First-principles data

## tetragonal LaOF (space group P4/nmm)
HSE06@PBE results
theoretical smallest direct gap: 7.078 eV

## Al1 K1 Te2 (space group I4/mcm), biaxially strained by +1% in the (001) plane
PBE0 results
theoretical smallest direct gap: 3.152 eV

## Ba1 Cu1 F1 Te1 (space group P4/nmm)
HSE03 results
theoretical smallest direct gap: 1.622 eV
experimental value: band gap = 2.3 eV (298 K, bulk sample)

## WMoSe4 (space group Pmma), -1% biaxial strain in the (100) plane
HSE06@PBE results
theoretical smallest direct gap: 1.410 eV
experimental value: unstrained WMoSe4 (alloy, P63/mmc): smallest direct gap = 1.56 eV (optical absorption at room temperature)

## C6 Si5 Sn1 (space group P3m1)
optB88-vdW results
theoretical smallest direct gap: 2.697 eV

## S3 Sb4 Se1 Te2, two-dimensional crystal, +2.4% in-plane uniaxial strain perpendicular to the shortest lattice vector
DFT (r2SCAN) results
theoretical smallest direct gap: 1.141 eV

## Rb2SeBr6 (space group Fm-3m)
DFT (PBEsol) results
theoretical smallest direct gap: 1.951 eV

## As1 Sb3 Se3 (space group R3m)
B3PW91 results
theoretical smallest direct gap: 2.352 eV

## Al3 In1 O6 (space group Cm), constrained to the InGa3O6 lattice
hybrid DFT (HSE06) results
theoretical smallest direct gap: 4.425 eV

## paraguanajuatite (Bi2Se3)
DFT-LDA results
remark: doubtful: the gap is so narrow that the bands may be crossed or inverted
theoretical smallest direct gap: 0.042 eV
experimental value: band gap = 0.22 eV (rhombohedral tetradymite, 10 K, luminescence)

## β-GaN, biaxially strained by +2.4% in the (001) plane
DFT (PBE) results
theoretical smallest direct gap: 1.501 eV
experimental value: unstrained GaN (zincblende, F-43m): band gap = 3.3 eV (0 K)

## Ge1 O6 Si2 (space group C222), biaxially strained by -3% in the (100) plane
PBE0@PBE results
theoretical smallest direct gap: 7.370 eV

## Cd2 Se1 Te1 (space group P-4m2), biaxially strained by -2.4% in the (110) plane
HSE06@PBE results
theoretical smallest direct gap: 1.114 eV

## In1 N3 Sc2 (space group Immm)
SCAN results
theoretical smallest direct gap: 2.057 eV

## Ba1 O6 Sr1 Ti2 (space group R3m), biaxially strained by -1% in the (0001) plane
GW (G0W0 from PBE) results
theoretical smallest direct gap: 3.478 eV
experimental value: Ba1 O6 Sr1 Ti2 (alloy, Pm-3m): smallest direct gap = 3.96 eV (film, optical transmittance)

## Ag1 N1 O3 (space group R3m)
HSE06@PBE results
theoretical smallest direct gap: 4.170 eV

## Ga1 In2 P3 (space group P3m1), biaxially strained by +1% in the (0001) plane
PBEsol+D3 results
theoretical smallest direct gap: 0.358 eV

## Mo1 S4 W1 (space group P-6m2), biaxially strained by -1% in the (0001) plane
GFN1-xTB (tight binding) results
remark: doubtful: it relaxed to a cell whose proportions differ from the given one's by over 8%
theoretical smallest direct gap: 1.246 eV
experimental value: unstrained Mo0.5W0.5S2 (alloy, P63/mmc): smallest direct gap = 1.86 eV (300 K, A exciton transition energy, exciton binding not added)

## Ge1 S4 Sn1 (space group I-4)
DFT (PBEsol) results
theoretical smallest direct gap: 2.000 eV

## Cd1 Ge1 O7 Si2 (space group C2), constrained to the CdSnSi2O7 lattice
PBE0 results
theoretical smallest direct gap: 4.299 eV

## In1 Sb1 Se2 Te1 (space group R3m)
vdW-DF-cx results
theoretical smallest direct gap: 0.930 eV

## Al1 As1 Ga2 P2 (space group P3m1)
PBE0@PBE results
theoretical smallest direct gap: 2.674 eV

## MgCdSe2 (space group R3m), +1% biaxial strain in the (10-10) plane
DFT (r2SCAN) results
theoretical smallest direct gap: 1.777 eV

## inverse spinel MgGa2O4 (space group Imma), -2.4% uniaxial strain parallel to [010]
GLLB-SC results
theoretical smallest direct gap: 5.256 eV